mBJ predicts that monoclinic InSc3N4 (P21/m) has an electron effective mass of 0.55 m_e.

GFN1-xTB (tight binding) gives hexagonal BAs (P-6m2) (remark: doubtful) an electron effective mass of 0.74 m_e.

GGA-PBEsol gives cubic In4ZnCdO8 (F-43m) (under uniaxial strain of -0.75% in the [001] direction) an electron effective mass of 0.15 m_e.

PBE+D3(BJ) predicts that trigonal Ga4Se3S (P3m1) ((0001) in-plane biaxial strain of +2%) has an electron effective mass of 0.11 m_e.

r2SCAN+rVV10 gives LiNbO3 (C2/m) (+0.5% uniaxial strain along [010]) (remark: doubtful) an electron effective mass of 1.34 m_e.

Experimentally, ZnTe (F-43m) has an electron mass of 0.13 m_e. GGA-PBE predicts that sphalerite ZnTe has an electron effective mass of 0.08 m_e.

PBE+D4 predicts that In3AlGa2P6 (P31m) (-1% biaxial strain in the (0001) plane) has an electron effective mass of 0.13 m_e.

r2SCAN+rVV10 predicts that orthorhombic Na3PAs2I2 (Fmm2) (remark: doubtful) has an electron effective mass of 1.39 m_e.

PBE+D3(BJ) predicts that trigonal AlNO4 (P3221) has an electron effective mass of 0.58 m_e.

Experimentally, TiBaO3 (P4mm) has an electron mass of 6.5 m_e (n-type). GGA-PBE gives rhombohedral TiBaO3 ((0001) in-plane biaxial strain of -3%) an electron effective mass of 1.17 m_e.

GGA-PBEsol gives tetragonal InLiO2 (I41/amd) (at p = 10 GPa) an electron effective mass of 0.32 m_e.

GFN1-xTB (tight binding) predicts that rhombohedral CuAg3Br4 (R-3m) has an electron effective mass of 0.50 m_e.

GGA-PBE gives NaMgBO3 (C2/c) (+1% uniaxial strain along [100]) an electron effective mass of 0.46 m_e.

GLLB-SC gives an isolated sheet of Bi4S3Te3 an electron effective mass of 0.17 m_e.

r²SCAN gives monoclinic ZnMgSe2 (Cm) an electron effective mass of 0.18 m_e.

WC gives rhombohedral Ga2InScS6 (R3) an electron effective mass of 0.39 m_e.